Simulation summary

Crystal  Space group  Case  experiment  Method  Remark  Result
orthorhombic CaSc₂O₄  Pnma  (001) surface  -  r2SCAN+rVV10  -  ionization potential (IP) 6.0 eV
Ca3V2O8  C2/m  (201) surface  -  r²SCAN  -  ΔE_H* (anion site) 0.25 eV
cubic Sr₂AuSb  Fm3̄m  -  -  r2SCANh  -  calculated E_g^dir 1.33 eV; calculated band gap in the presence of spin-orbit coupling 1.01 eV; density 6.69 g cm⁻³; decomposition energy ΔE_d (compound minus competing phases) 20 meV atom⁻¹
tetragonal Zr₃Tc₂Ag  P4/mmm  -  -  r²SCAN  -  modulus of rigidity (G) 53 GPa; Young's modulus of elasticity 141 GPa
hexagonal C40 TiSi₂  -  -  TiSi2 (Fddd): bulk modulus = 148.9 GPa (single crystal, Hill average of Nakamura's measured elastic constants)  PBEsol  -  bulk elastic modulus 155 GPa
hexagonal AlTaN₂  P6₃/mmc  -  -  r²SCAN  -  modulus of rigidity (G) 252 GPa; Young's modulus of elasticity 598 GPa
tetragonal CaBi₂Se₂F₄  I4/mmm  -  -  r²SCAN  -  average volume per atom 18 Å^3/atom
rhombohedral Sr₄SnO₆  R3̄c  -  -  r²SCAN  -  E_f -2.7 eV/atom
monoclinic AgZnGaS₃  Cm  -  -  r²SCAN  -  bulk elastic modulus 71 GPa
Gd24Ga7AlO48  Cm  (11-1) surface  -  r²SCAN  may be polar  surface energy 1.3 J/m²
orthorhombic ZrFe₄Si₂  Pnnm  -  -  r²SCAN  -  average volume per atom 13 Å^3/atom
alpha-Se₄N₄  -  -  -  the study of doping limits (r2SCAN+rVV10, against HSE06's band edges)  -  n-type pinning energy below the CBM 1.06 eV; lowest Fermi level attainable by p-type doping, referenced to the VBM 3.00 eV; higher of the two doping limits, each measured into the gap from its band edge 3.00 eV